formula	symmetry	case	experiment	method	remark	result
Al2SbP	I-42d	at 1 GPa	-	DFT-HSE06	-	lattice parameter a 9.942 Å; c 8.219 Å; volumetric mass density 3.380 g cm⁻³; average nearest-neighbor distance 2.440 Å; minimum distance from Al to its nearest neighbors 2.387 Å; maximum first-shell Al–neighbour separation r_max 2.614 Å
Hf7AlC2N2	Pmm2, no. 25	-	-	DFT-r2SCAN	-	lattice parameter a 3.267 Å; b-axis lattice constant 7.585 Å; c 7.380 Å; volumetric mass density 12.06 g cm⁻³; average nearest-neighbor distance 2.182 Å; minimum distance from Al to its nearest neighbors 2.033 Å
PdPt3In4	Im-3m, no. 229	-	-	DFT-r2SCAN	-	lattice parameter a 6.557 Å; volumetric mass density 13.56 g cm⁻³; average nearest-neighbor distance 2.839 Å; minimum distance from In to its nearest neighbors 2.839 Å; maximum first-shell In–neighbour separation r_max 2.839 Å
C8H9NOS	P-1	at 3 GPa	-	HSE06+D3	-	lattice parameter a 5.402 Å; b-axis lattice constant 7.823 Å; c 8.999 Å; volumetric mass density 1.637 g cm⁻³; average nearest-neighbor distance 1.144 Å; minimum distance from S to its nearest neighbors 1.661 Å
WO3	P-421m, no. 113	-	WO3 (P21/c): density = 7.16 g/cm³ (specific gravity)	DFT-HSE06	-	lattice parameter a 7.558 Å; c 3.893 Å; volumetric mass density 6.925 g cm⁻³; average nearest-neighbor distance 1.783 Å; minimum distance from O to its nearest neighbors 1.758 Å; maximum first-shell O–neighbour separation r_max 2.008 Å
Pd3Au2Al	Cmmm, no. 65	(001) biaxial strain, ε = -2%	-	DFT-r2SCAN	-	lattice parameter a 4.087 Å; b-axis lattice constant 12.23 Å; c 7.409 Å; volumetric mass density 13.27 g cm⁻³; average nearest-neighbor distance 2.677 Å; minimum distance from Pd to its nearest neighbors 2.624 Å
Hf8Ni4As3P	Cm	-	-	DFT-r2SCAN	-	lattice parameter a 10.46 Å; b-axis lattice constant 7.262 Å; c 7.592 Å; volumetric mass density 11.85 g cm⁻³; average nearest-neighbor distance 2.507 Å; conventional unit-cell parameter β 111.2 °
Sr2Ag2CoO2Se2	I4/mmm	-	a = 4.102, c = 19.427 Å (298 K, powder neutron diffraction)	DFT-r2SCAN	-	lattice parameter a 4.083 Å; c 19.66 Å; volumetric mass density 6.483 g cm⁻³; average nearest-neighbor distance 2.493 Å
Ba2AlGaSn2H2	P3m1, no. 156	+1.5% strain applied along the [0001] axis	-	DFT-r2SCAN	-	lattice parameter a 4.568 Å; c 21.78 Å; volumetric mass density 5.152 g cm⁻³; average nearest-neighbor distance 2.215 Å; minimum distance from Sn to its nearest neighbors 2.704 Å; maximum first-shell Sn–neighbour separation r_max 2.723 Å
InB6N4As3	Imm2, no. 44	(010) biaxial strain, ε = -2.4%	-	DFT-r2SCAN	-	lattice parameter a 2.971 Å; b-axis lattice constant 3.087 Å; c 30.29 Å; volumetric mass density 5.505 g cm⁻³; average nearest-neighbor distance 1.797 Å; minimum distance from In to its nearest neighbors 2.104 Å
delafossite ScCuO2	R-3m, no. 166	(11-20) biaxial strain, ε = +4.5%	unstrained ScCuO2 (delafossite, R-3m): a = 3.22, c = 17.099 Å	DFT-HSE06	-	lattice parameter a 3.317 Å; c 17.88 Å; volumetric mass density 4.266 g cm⁻³; average nearest-neighbor distance 1.967 Å; minimum distance from O to its nearest neighbors 1.910 Å; maximum first-shell O–neighbour separation r_max 1.910 Å
CoSb2MnO6	C2/c, no. 15	-	-	PBE+U	-	lattice parameter a 9.554 Å; b-axis lattice constant 6.270 Å; c 9.266 Å; conventional unit-cell parameter β 102.0 °
Hf2Co3NiSi4	P-4m2	-	-	DFT-PBEsol	-	lattice parameter a 3.693 Å; c 9.560 Å; volumetric mass density 8.978 g cm⁻³; average nearest-neighbor distance 2.348 Å
Ti2I5Br	Amm2	+2% biaxial strain in the (001) plane	-	HSE06+D3	-	lattice parameter a 6.469 Å; b-axis lattice constant 13.03 Å; c 7.123 Å; volumetric mass density 4.481 g cm⁻³; average nearest-neighbor distance 2.690 Å; minimum distance from Br to its nearest neighbors 2.517 Å
Co2Pt2Ni3	Cmmm	-	-	DFT-r2SCAN	-	lattice parameter a 3.849 Å; b-axis lattice constant 17.21 Å; c 2.609 Å; volumetric mass density 13.14 g cm⁻³; average nearest-neighbor distance 2.418 Å
CsRbNbCl4Br2	I-4m2, no. 119	-1.5% strain applied along the [001] axis	-	DFT-r2SCAN	-	lattice parameter a 7.407 Å; c 10.21 Å; volumetric mass density 3.632 g cm⁻³; average nearest-neighbor distance 2.730 Å; minimum distance from Cs to its nearest neighbors 3.663 Å; maximum first-shell Cs–neighbour separation r_max 3.704 Å
I2Br	C2, no. 5	-	-	r2SCAN+D3(BJ)	-	lattice parameter a 7.016 Å; b-axis lattice constant 5.557 Å; c 12.76 Å; volumetric mass density 4.563 g cm⁻³; average nearest-neighbor distance 2.758 Å; conventional unit-cell parameter β 102.4 °
Cr5Ge3	I4/mcm, no. 140	-	a = 9.413, c = 4.78 Å (Cr5Si3 type)	DFT-r2SCAN	-	lattice parameter a 9.230 Å; c 4.664 Å; volumetric mass density 7.988 g cm⁻³; average nearest-neighbor distance 2.395 Å
AgCu2GaS4	Pmn21, no. 31	-	-	DFT-r2SCAN	-	lattice parameter a 7.607 Å; b-axis lattice constant 6.407 Å; c 6.319 Å; volumetric mass density 4.669 g cm⁻³; average nearest-neighbor distance 2.292 Å
ZrWMo2S8	P-6m2	-	-	r2SCAN+D3(BJ)	-	lattice parameter a 3.261 Å; c 24.62 Å; volumetric mass density 5.298 g cm⁻³; average nearest-neighbor distance 2.443 Å
SiTe2	I4/mcm, no. 140	under 1.5 GPa pressure	SiTe2 (phase not stated) at ambient pressure: density = 4.39 g/cm³	DFT-r2SCAN	-	lattice parameter a 6.570 Å; c 7.213 Å; volumetric mass density 6.044 g cm⁻³; average nearest-neighbor distance 2.918 Å; minimum distance from Si to its nearest neighbors 3.076 Å; maximum first-shell Si–neighbour separation r_max 3.076 Å
SeO2	Pmc21, no. 26	under 1 GPa pressure	SeO2 (downeyite, P42/mbc) at ambient pressure: density = 4.161 g/cm³ (X-ray)	HSE06+D3	-	lattice parameter a 5.044 Å; b-axis lattice constant 4.457 Å; c 7.578 Å; volumetric mass density 4.327 g cm⁻³; average nearest-neighbor distance 1.676 Å; minimum distance from O to its nearest neighbors 1.619 Å
Fe2RuNi2Cu	C2	spins parallel	-	DFT-PBEsol	-	lattice parameter a 4.346 Å; b-axis lattice constant 7.528 Å; c 4.367 Å; volumetric mass density 9.709 g cm⁻³; average nearest-neighbor distance 2.485 Å
OF2	Pnma, no. 62	under 8 GPa pressure	-	r2SCAN+D3(BJ)	doubtful	lattice parameter a 9.020 Å; b-axis lattice constant 2.755 Å; c 4.805 Å; volumetric mass density 3.003 g cm⁻³; average nearest-neighbor distance 1.411 Å; minimum distance from O to its nearest neighbors 1.410 Å
RhNiCu2Al4	Imm2, no. 44	-	-	DFT-r2SCAN	-	lattice parameter a 5.869 Å; b-axis lattice constant 5.883 Å; c 11.78 Å; volumetric mass density 6.477 g cm⁻³; average nearest-neighbor distance 2.530 Å
Cd3Zn3SSe5	Cm, no. 8	-	-	DFT-HSE06	-	lattice parameter a 21.71 Å; b-axis lattice constant 4.140 Å; c 6.783 Å; volumetric mass density 5.232 g cm⁻³; average nearest-neighbor distance 2.495 Å; conventional unit-cell parameter β 90.01 °
CrRhAs	P-62m, no. 189	parallel spin alignment	CrRhAs (P-62m): a = 6.384, c = 3.718 Å (diffraction)	DFT-PBEsol	-	lattice parameter a 6.395 Å; c 3.677 Å; volumetric mass density 8.792 g cm⁻³; average nearest-neighbor distance 2.488 Å
VFePd4	Cmmm, no. 65	-	-	DFT-PBEsol	doubtful	lattice parameter a 3.823 Å; b-axis lattice constant 11.26 Å; c 3.834 Å; volumetric mass density 10.71 g cm⁻³; average nearest-neighbor distance 2.608 Å
Y6Cu6InGe2	C2/m, no. 12	under 15 GPa pressure	-	DFT-r2SCAN	-	lattice parameter a 7.823 Å; b-axis lattice constant 12.92 Å; c 5.247 Å; volumetric mass density 7.427 g cm⁻³; average nearest-neighbor distance 2.584 Å; minimum distance from Ge to its nearest neighbors 2.566 Å
Sr4WSnO8	P4/mmm	-	-	DFT-r2SCAN	-	lattice parameter a 3.981 Å; c 12.82 Å; volumetric mass density 6.385 g cm⁻³; average nearest-neighbor distance 2.143 Å
Pb2Cd3SeTe4	I4mm	at 3 GPa	-	DFT-r2SCAN	-	lattice parameter a 4.344 Å; c 30.04 Å; volumetric mass density 7.855 g cm⁻³; average nearest-neighbor distance 2.923 Å; minimum distance from Te to its nearest neighbors 2.839 Å; maximum first-shell Te–neighbour separation r_max 3.180 Å
Ti3Ni4Ge4	Immm, no. 71	-	-	DFT-r2SCAN	-	lattice parameter a 3.778 Å; b-axis lattice constant 6.434 Å; c 12.40 Å; volumetric mass density 7.370 g cm⁻³; average nearest-neighbor distance 2.422 Å; minimum distance from Ti to its nearest neighbors 2.643 Å